First-principles data

| Formula | Symmetry | System | Method | Fractional contribution of the wave-like channel to κph at T = 300 K from the BTE using a machine-learning potential (MLP) [%] | Fraction of the scattering of heat-carrying phonons arising from four-phonon (4ph) processes at 300 K in a Boltzmann transport calculation with a machine learning interatomic potential (MLIP) [%] | Phonon mean-free-path at a normalised accumulated thermal conductivity of 0.5 at 300 K (Peierls–Boltzmann equation, ML interatomic potential) [nm] | Lattice thermal conductivity κa at 300 K (Boltzmann transport, ML potential) [W/(m K)] | BTE-calculated LTC along the b axis at 300 K using a machine-learning force field (MLFF) [W/(m K)] | c-axis lattice thermal conductivity at 300 K from the Boltzmann transport equation with a machine-learned potential [W/(m K)] | experimental value |
|---|---|---|---|---|---|---|---|---|---|---|
| BeO (beryllium oxide) | F-43m | temperature: 300 | Boltzmann equation in PET-MAD, on a structure that the potential relaxed and DFT didn't | 0.00 | 4.0 | 70.4 | 275.01 | 275.01 | 275.01 | BeO (bromellite, P63mc): thermal conductivity = 370 W/(m K) (in the basal plane); BeO (wurtzite, P63mc): thermal conductivity = 250 W/(m K) (ceramic) |
| MgGeN2 | Pna21 | temperature: 300 | Boltzmann equation in PET-MAD, on a structure that the potential relaxed and DFT didn't | 0.00 | 2.0 | 264.7 | 61.13 | 59.89 | 67.58 | - |
| zincblende BeSe | - | temperature: 300 | Boltzmann equation in PET-MAD, on a structure that the potential relaxed and DFT didn't | 0.49 | 8.5 | 133.6 | 103.43 | 103.43 | 103.43 | - |
| ZnGa2Te4 (zinc gallium telluride) | I-4 | temperature: 300 | Boltzmann equation in PET-MAD, on a structure that the potential relaxed and DFT didn't | 0.62 | 6.4 | 103.3 | 5.91 | 5.91 | 6.99 | - |
| scheelite CaWO4 | - | temperature: 300 | Boltzmann equation in PET-MAD, on a structure that the potential relaxed and DFT didn't | 13.75 | 5.4 | 8.9 | 2.88 | 2.88 | 2.46 | thermal conductivity = 4.6 W/(m K) (single crystal) |
| HfGe2O6 | P4_2/mnm | temperature: 300 | Boltzmann equation in PET-MAD, on a structure that the potential relaxed and DFT didn't | 4.05 | 2.9 | 41.7 | 12.09 | 12.09 | 15.07 | - |
| Cu2BeGeTe4 | I-4 | temperature: 300 | Boltzmann equation in PET-MAD, on a structure that the potential relaxed and DFT didn't | 0.44 | 13.5 | 219.4 | 13.22 | 13.22 | 12.64 | - |
| Ca2Mn3O8 (calcium manganese oxide) | C2/m | temperature: 300 | Boltzmann equation in PET-OMat, on a structure that the potential relaxed and DFT didn't | 2.40 | 3.1 | 46.7 | 9.39 | 15.00 | 15.96 | - |
| YVO4 | I41/amd | temperature: 300, grain: 20 | Boltzmann equation in PET-MAD, on a structure that the potential relaxed and DFT didn't | 4.58 | 9.3 | 21.7 | 7.21 | 7.21 | 12.71 | thermal conductivity = 8.9 W/(m K) (in the basal plane, 295 K, quasi-one-dimensional flash method), thermal conductivity = 12.1 W/(m K) (along c, 295 K, quasi-one-dimensional flash method) |
| MgMoTeO6 | P2_12_12 | temperature: 300 | Boltzmann equation in PET-MAD, on a structure that the potential relaxed and DFT didn't | 14.00 | 11.0 | 15.4 | 3.20 | 3.81 | 1.01 | - |
| Sc2O3 | Ia-3 | temperature: 300 | Boltzmann equation in PET-MAD, on a structure that the potential relaxed and DFT didn't | 9.40 | 2.4 | 72.5 | 12.67 | 12.67 | 12.67 | thermal conductivity = 16.5 W/(m K) (bixbyite, 303 K, undoped), thermal conductivity = 16.5 W/(m K) (single crystal) |
| CuMg2InS4 | I-42m | temperature: 300 | Boltzmann equation in PET-MAD, on a structure that the potential relaxed and DFT didn't | 2.10 | 16.7 | 122.4 | 8.96 | 8.96 | 6.91 | - |
| Y3ScO6 | Ia-3 | temperature: 300, grain: 20 | Boltzmann equation in PET-MAD, on a structure that the potential relaxed and DFT didn't | 10.38 | 2.1 | 65.8 | 8.21 | 8.21 | 8.21 | - |
| Cs2ZnSnTe4 (cesium zinc tin telluride) | I-42m | temperature: 300, grain: 20 | Boltzmann equation in PET-MAD, on a structure that the potential relaxed and DFT didn't | 6.77 | 12.9 | 10.1 | 0.63 | 0.63 | 1.74 | - |
| SnO2 (tin oxide) | Pbcn | temperature: 300, grain: 20 | Boltzmann equation in PET-MAD, on a structure that the potential relaxed and DFT didn't | 1.03 | 2.8 | 99.5 | 27.52 | 24.49 | 31.12 | SnO2 (P42/mnm): thermal conductivity = 98 W/(m K) (along c, 300 K); SnO2 (rutile, P42/mnm): thermal conductivity = 55 W/(m K) (in the basal plane) |
| MgCO3 | R-3c | temperature: 300, grain: 20 | Boltzmann equation in PET-OMat, on a structure that the potential relaxed and DFT didn't | 2.79 | 12.7 | 18.2 | 14.79 | 14.79 | 14.90 | thermal conductivity = 7.32 W/(m K) (polycrystal, 99% dense, 308 K, steady state), thermal conductivity = 5.83 W/(m K) (magnesite, polycrystal, 298 K, average over crystal orientations) |
| MgP2O6 | C2/c | temperature: 300 | Boltzmann equation in PET-MAD, on a structure that the potential relaxed and DFT didn't | 28.65 | 15.4 | 5.5 | 1.77 | 1.85 | 1.61 | - |
| BaAg2Te2 (barium silver telluride) | Pnma | temperature: 300 | Boltzmann equation in PET-MAD, on a structure that the potential relaxed and DFT didn't | 30.95 | 17.1 | 8.1 | 0.36 | 0.53 | 0.38 | - |
| AgIn2AsS2 | I-4m2 | temperature: 300 | Boltzmann equation in PET-MAD, on a structure that the potential relaxed and DFT didn't | 10.27 | 36.8 | 7.8 | 1.29 | 1.29 | 0.49 | - |
| Ca3CdO4 | Pmmn | temperature: 300 | Boltzmann equation in PET-MAD, on a structure that the potential relaxed and DFT didn't | 2.31 | 7.1 | 110.7 | 26.55 | 10.81 | 9.70 | - |
| MnO2 | Pnma | temperature: 300 | Boltzmann equation in PET-OMat, on a structure that the potential relaxed and DFT didn't | 0.80 | 6.1 | 61.4 | 20.70 | 72.24 | 19.03 | MnO2 (phase not stated): thermal conductivity = 7.234 W/(m K) (298 K); MnO2 (α, I4/m): thermal conductivity = 0.65 W/(m K) (300 K, n-type, hydrothermally synthesized sample) |
| MgAl2O4 | R3m | temperature: 300 | Boltzmann equation in PET-MAD, on a structure that the potential relaxed and DFT didn't | 3.36 | 2.8 | 75.5 | 22.61 | 22.61 | 28.40 | MgAl2O4 (spinel, Fd-3m): thermal conductivity = 0.15 W/(cm K) (single crystal, 298 K), thermal conductivity = 15.1 W/(m K) (ceramic) |
| ordered CdTe0.5Se0.5 | I-42d | temperature: 300 | Boltzmann equation in PET-MAD, on a structure that the potential relaxed and DFT didn't | 3.00 | 26.0 | 202.1 | 4.41 | 4.41 | 4.28 | - |
| AgZnInSe3 (silver zinc indium selenide) | Cm | temperature: 300 | Boltzmann equation in PET-MAD, on a structure that the potential relaxed and DFT didn't | 5.84 | 28.2 | 35.3 | 1.60 | 1.84 | 1.64 | - |
| Y2O2(O2) | C2/m | temperature: 300 | Boltzmann equation in PET-MAD, on a structure that the potential relaxed and DFT didn't | 1.00 | 4.0 | 35.9 | 18.58 | 18.05 | 14.45 | - |
| BiIrSe | P213 | temperature: 300 | Boltzmann equation in PET-MAD, on a structure that the potential relaxed and DFT didn't | 0.42 | 2.4 | 129.3 | 14.22 | 14.22 | 14.22 | - |
| KCuZrSe3 (potassium copper zirconium selenide) | Cmcm | temperature: 300 | Boltzmann equation in PET-MAD, on a structure that the potential relaxed and DFT didn't | 10.09 | 12.7 | 10.7 | 2.43 | 0.53 | 2.40 | - |
| LaZnPO | P4/nmm | temperature: 300 | Boltzmann equation in PET-MAD, on a structure that the potential relaxed and DFT didn't | 1.27 | 6.7 | 29.2 | 10.52 | 10.52 | 3.96 | - |
| AgZnGaTe3 (silver zinc gallium telluride) | Cm | temperature: 300 | Boltzmann equation in PET-MAD, on a structure that the potential relaxed and DFT didn't | 1.69 | 18.8 | 112.7 | 3.81 | 3.84 | 3.55 | - |
| Sc2TiO5 (scandium titanium oxide) | Cmc2_1 | temperature: 300 | Boltzmann equation in PET-MAD, on a structure that the potential relaxed and DFT didn't | 10.34 | 9.7 | 24.3 | 7.95 | 6.07 | 6.07 | - |
| Y2CSe | R-3m | temperature: 300 | Boltzmann equation in PET-MAD, on a structure that the potential relaxed and DFT didn't | 1.19 | 8.9 | 25.2 | 9.00 | 9.00 | 11.59 | - |
| MgHgTe2 | R3m | temperature: 300 | Boltzmann equation in PET-MAD, on a structure that the potential relaxed and DFT didn't | 3.00 | 34.0 | 40.2 | 2.35 | 2.35 | 1.97 | - |